DFT results

Experimentally, SrRuO3 (Pnma) has a volume of 12.08 Å³/atom (diffraction). Calculations on hexagonal SrRuO3 (space group P6_3mc) with r²SCAN yield a volume of 14 Å³/atom.